According to DFT-LDA, trigonal Cl2 Cu3 H6 Mg1 O6 in P$\bar{3}$m1 (remark: in its own antiferromagnetic order) has a net magnetic moment μ of 0.00 Bohr magnetons per atom.
At the B3LYP level, orthorhombic palladium disulfide (remark: it relaxed far from the starting structure) shows a calculated band gap E$_{g}$ of 2.38 eV. Experimentally, it has a band gap of 0.7 eV.